Simulation summary

Within HSE06, cubic KSbF6 (Fm-3m) is found to have a calculated bandgap of 7.9 eV.
tetragonal InAl3P4 (P-4m2) (under 2 GPa) was studied in r2SCAN, where its lowest Γ-point phonon frequency excluding acoustic modes (imaginary reported as negative) equals 79.59 cm^-1, its mean κ_lat (T = 300 K) equals 36.07 W/(m K), its lattice thermal conductivity perpendicular to the c axis at 300 K equals 43.39 W/(m K), its lattice thermal conductivity parallel to c (300 K) equals 21.42 W/(m K) and its average lattice thermal conductivity of the isotopically pure crystal at 300 K equals 36.13 W/(m K).
orthorhombic AgC2N3 (Pnma) was studied in PET-OMat-S+D3(BJ) (machine-learned potential), where its V/N equals 15 Å^3/atom. As measured, AgC2N3 (Pnma) has a volume of 14.53 Å³/atom (diffraction).
Within r2SCAN, Ru2Ge (Immm) is found to have a density of states within about 0.4 eV of the Fermi energy of 0.923 states/eV per atom and a largest normal-mode wavenumber at the simulation cell's Brillouin-zone center of 272.3 cm^-1.
Within PBEsol, A15 V3Au (Pm-3n) (+2.4% biaxial strain in the (001) plane) is found to have a strain energy per atom of 19.53 meV per atom and an average in-plane stress (σxx + σyy)/2 (tensile > 0) of 9.067 GPa.
monoclinic SrZnB2O5 (C2) was studied in optB88-vdW, where its V/N equals 12 Å^3/atom.
trigonal HgSnSe (P3m1) was studied in PBEsol, where its bulk elastic modulus equals 29 GPa.
tetragonal TaCoIr2 (I-4m2) was studied in HSE06, where its lowest Γ-point phonon frequency excluding acoustic modes (imaginary reported as negative) equals 88.38 cm^-1.
monoclinic NaCd2InSe3S (Cm) was studied in HSE06, where its ΔHf equals -0.8 eV/atom.
tetragonal Sc4Zr2ZnGaC2 (I4/mmm) was studied in PBEsol (remark: doubtful: the cell and its end members may not have kept one structure), where its mixing enthalpy with respect to P4/mmm Sc2ZrGaC and P4/mmm Sc2ZrZnC equals -12.22 meV per atom.
monoclinic Al2SeS (P2/m) was studied in r2SCAN, where its electron effective mass m* equals 0.48 mₑ.
trigonal InGa2Al3Sb6 (P3m1) (under 3 GPa) was studied in r2SCAN, where its lowest Γ-point phonon frequency excluding acoustic modes (imaginary reported as negative) equals 28.00 cm^-1.
Within r2SCAN, orthorhombic GeO2 (Ama2) is found to have a Debye temperature derived from elastic moduli of 322.3 K. Measurements on GeO2 (amorphous) find a Debye temperature of 309 K (low-temperature limit).
Within PBE0+SOC, orthorhombic AgBiSF2 (Cmcm) is found to have a calculated bandgap of 3.7 eV.
Within r2SCAN, pyrite-type SnO2 (Pa-3) is found to have a V/N of 11 Å^3/atom. Experimentally, SnO2 (P42/mnm) has a volume of 11.91 Å³/atom (diffraction).
orthorhombic SiTeS (I2_12_12_1) was studied in PET-OMAD-S (machine-learned potential), where its ΔHf equals -0.3 eV/atom.
Within DD-r²SCANH, Cs2PoBrCl5 (I4mm) (+2% biaxial strain in the (100) plane) is found to have a calculated bandgap of 5.3 eV.
Within r2SCAN, rhombohedral CdSe (R3m) ([1-100] axis strained uniaxially by -3%) is found to have a lowest Γ-point phonon frequency excluding acoustic modes (imaginary reported as negative) of 23.12 cm^-1.
Zr2Ta2Au (I4/mmm) was studied in TM, where its density of states within about 0.2 eV of the Fermi energy equals 0.991 states/eV per atom.
MgZnO2 (P4/nmm) was studied in PBEsol, where its V/N equals 10 Å^3/atom.
hexagonal Hf6PtAl2 (P-62m) (under 8 GPa) was studied in HSE06, where its density of states within about 0.2 eV of the Fermi energy equals 0.549 states/eV per atom.
Within r2SCAN, tetragonal LuGe2TaO8 (I-4) is found to have a lowest Γ-point phonon frequency excluding acoustic modes (imaginary reported as negative) of 138.0 cm^-1, a mean κ_lat (T = 300 K) of 8.508 W/(m K), a lattice thermal conductivity perpendicular to the c axis at 300 K of 9.635 W/(m K) and an average lattice thermal conductivity of the isotopically pure crystal at 300 K of 8.554 W/(m K).
Within PBEsol, tetragonal Ga3NAs2 (I-4m2) (remark: without LO-TO splitting) is found to have a highest-frequency Γ mode without LO–TO splitting of 435 cm^-1.
hexagonal RbY2TlS4 (P-6m2) (using the RbY2TlSe4 cell parameters) was studied in vdW-DF-C09, where its calculated bandgap equals 2.0 eV.
Within r²SCAN+SOC, tetragonal BaCa4Zn (P4/mmm) is found to have a V/N of 39 Å^3/atom.
Al2B4AsP5 (Cm) was studied in LDA (remark: doubtful: it includes the strain energy of another functional's geometry), where its mixing enthalpy with respect to P3m1 AlB2As3 and P3m1 AlB2P3 equals 0.934 meV per atom.
Within r2SCAN, CdZn4Se4Te (Imm2) (at 2 GPa) is found to have a lowest Γ-point phonon frequency excluding acoustic modes (imaginary reported as negative) of 33.20 cm^-1.
rhombohedral Mg3ZnO4 (R-3m) was studied in HSE06, where its calculated bandgap equals 5.2 eV.
tetragonal FeCo2AlC (P4/mmm) (-1% (100) biaxial strain) was studied in r2SCAN, where its V/N equals 10 Å^3/atom.
Within rigid-ion Morse (force field), Cu2O (Pn-3m) (+1% biaxial strain in the (110) plane) is found to have a V/N of 13 Å^3/atom. When unstrained Cu2O (Pn-3m) is measured, the volume is 12.96 Å³/atom (diffraction).
trigonal Sr2CdI6 (P-31m) was studied in rVV10, where its bulk elastic modulus equals 15 GPa.
tetragonal Ba2Sb (I4/mmm) (-1.5% strain along [110], no Poisson relaxation) was studied in HSE06 (remark: doubtful), where its density of states within about 0.2 eV of the Fermi energy equals 0.384 states/eV per atom.